Benchmark for Li2CrCl4 (C2/c)

Volume
- calculated, r²SCAN+U: 20.51 Å³/atom
- measured: 20.39 Å³/atom (diffraction)